Formula	Symmetry	System	experiment	Functional	Remark	Calculated band-gap energy [eV]
Ge2SeTe	Pmn21	-	-	HSE06	-	0.80
YAuPd₄	F4̄3m, #216	-	-	r2SCAN	-	0.00
CaPdPtGe₂	I4̄m2, #119	-	-	r2SCAN	-	0.00
YUO₄	P4/mmm, #123	(001) plane strained biaxially by +1.6%	-	r2SCAN	doubtful	0.00
Zr₂TiTaS₈	P3̄m1, #164	-	-	HSE06	-	0.00
RuIr₃	Pm3̄m, #221	-	-	OFR2	-	0.00
ZrPdGe	Pnma, #62	-	-	AM05	-	0.00
C5H5I3GaN	P21/c	-	-	HSE06+D3(BJ)	-	4.00
Ti₂Si	I4/mcm, #140	-	-	PBEsol+DMFT	-	0.00
γ-MgH₂	Pbcn, #60	-	-	TM	-	3.89
CSe₂	Pnma, #62	-	-	rVV10	-	1.70
HfSnPt₂Se₈	P2/m, #10	(001) plane strained biaxially by -0.75%	-	r²SCAN+rVV10	-	0.58
BaSb	P-62m	-	-	vdW-DF-cx	doubtful: the gap is so narrow that the bands may be crossed or inverted	0.06
Mg₂CdGeO₄	Cm, #8	-	-	HSE06@PBE	-	0.90
Al₆PSb₅	Pmmm, #47	pressurized to 6 GPa	-	HSE06	-	0.00
Ba2OTe	P4/nmm	-	band gap = 2.93 eV (single crystal, optical absorption edge)	SCAN0	-	3.53
H₈Zn₃P₂O₁₂	P2₁/c, #14	-	-	PBEsol+U	-	4.29
As2SnTeSe4	P1	on the lattice of Sb2SnTeSe4	-	PBEsol	-	0.85
LiAgCrO₄	I4̄, #82	+1.2% [001] uniaxial strain	-	evGW@r²SCAN	-	5.58
Mg₂Ti₄CN	P3̄m1, #164	-1% [0001] uniaxial strain	-	HSE06	-	0.00
GeSi4C2	R3m	+1.5% biaxial strain in the (0001) plane	-	PBEsol	-	0.00
TiGe	P6₃/mmc, #194	-	-	PBEsol	-	0.00
VMo₅N₃	P3m1, #156	-	-	HSE12s	-	0.00
Mg₄La₄BiAs₃O₂	Amm2, #38	constrained to the Mg₄La₄BiSb₃O₂ lattice	-	r²SCAN+D3(BJ)-ATM	-	0.00
MnAl	P4/mmm	+1.5% uniaxial strain along [110]	-	OFR2	doubtful: the cell isn't fully relaxed	0.00
Hf₃Zr₂VN₆	P3m1, #156	(0001) plane strained biaxially by +1%	-	AM05	-	0.00
delafossite PdCoO2	R-3m	-	band gap = 0 eV (delafossite, metallic, no gap)	r²SCAN-L	-	0.00
Ta2Nb7	C2/m	-	-	HSE12s	-	0.00
Ag₂CaSiS₄	Pmn2₁, #31	-	-	PBEsol	-	1.84
CaInSn₄	Immm, #71	constrained to the SrInSn₄ lattice	-	SCAN+rVV10	-	0.00
CaAgZnSi₂	I4̄m2, #119	-	-	HISS	-	0.00
W2AlInS8	C2/m	C2/m order with 100% unlike pairs	-	B1WC	-	0.95